Q: What does r2SCAN give for a (001)-oriented film of Al2RhLa (approximately 11 Å thick, indexed in the unit cell of the ordered structure)?
A: The work function Φ is 3.97 eV.

Task: estimate the HISS result for a (110)-oriented surface of CdNaSbS3 (space group C2/c, monoclinic) (8.5 Å slab).
Answer: E_vac − E_CBM 4.02 eV

Q: What does optPBE-vdW give for GaTi5Si2 (space group I4/mcm, tetragonal)?
A: The mean density of states in a window of roughly ±0.4 eV centred on EF is 1.136 states/eV per atom.

Task: estimate the HISS+SOC result for a (110)-oriented surface of RhNb3 (space group Fm-3m, cubic) (4.5 Å slab).
Answer: work function Φ 4.31 eV

Q: What does r2SCAN give for Mo substituting for W in WRh3 (space group P63/mmc) (1 in 6)?
A: The cell length a is 5.465 Å, the c is 4.341 Å, the average distance from the impurity site to the 12 nearest atoms is 2.708 Å and the volume change per atom is -0.043 %.

Q: What does r2SCAN+D3(BJ) give for O_N (site 3 of 8) in Al3Ga4InN8 (space group Pm, monoclinic) (on 1 of 16 sublattice sites)?
A: The ΔE_sub is -0.62 eV.

Q: What does HSE06 give for Sb_Zr in cubic ZrN (on 1 of 16 sublattice sites)?
A: The ΔE_sub is 7.39 eV.

Task: estimate the r2SCAN result for SnFeMn2 (space group F-43m, cubic).
Answer: net magnetization 2.32 Bohr magnetons per atom
In experiments on SnFeMn2 (alloy, P63/mmc), the saturation moment per atom is 1.045 μB (5 K, neutron powder diffraction).

Task: estimate the PBEsol result for P substituting for Te in Zr5Te4 (space group I4/m) (1 in 12).
Answer: mean density of states in a window of roughly ±0.4 eV centred on EF 0.686 states/eV per atom

Q: What does r2SCAN give for neutral V_S (site 3 of 4) in SnTi2TaS8 (space group C2/m, monoclinic) (pure-element reservoirs, 24-atom supercell) (remark: doubtful: it includes the strain energy of another functional's geometry)?
A: The defect formation energy is 1.69 eV.

Q: What does r2SCAN+D3(BJ) give for neutral O_i in MgCa4Se5 (space group R-3m, rhombohedral) (pure-element reservoirs, 30-atom supercell)?
A: The defect formation energy is -1.19 eV.

Q: What does PBEsol give for a (11-20)-oriented surface of Al4Ag3 (space group R-3m, rhombohedral) (5.9 Å slab) (remark: doubtful: the cells may differ in a second way, such as a distortion that only some of them made, so their differences needn't come from the stated change)?
A: The specific surface energy is 1.04 J m⁻².

Task: estimate the SevenNet-0 (machine-learned potential) result for Cl_F (next to 1 Ga) in weberite-type GaAg2MgF7 (on 1 of 28 sublattice sites).
Answer: ΔE_sub 1.50 eV

Q: What does vdW-DF-C09 give for RuCoTa (space group Imma, orthorhombic)?
A: The mean density of states in a window of roughly ±0.4 eV centred on EF is 1.302 states/eV per atom.

Q: What does SOGGA give for Al substituting for Ni in L10 NiPt (space group P4/mmm) (1 in 16) (remark: doubtful: it includes the strain energy of another functional's geometry)?
A: The ΔE_sub is -2.27 eV.

Task: estimate the rVV10 result for P_Se (site 4 of 4) in TaZr2HfSe8 (space group C2/m, monoclinic) (on 1 of 16 sublattice sites).
Answer: mean density of states in a window of roughly ±0.4 eV centred on EF 0.336 states/eV per atom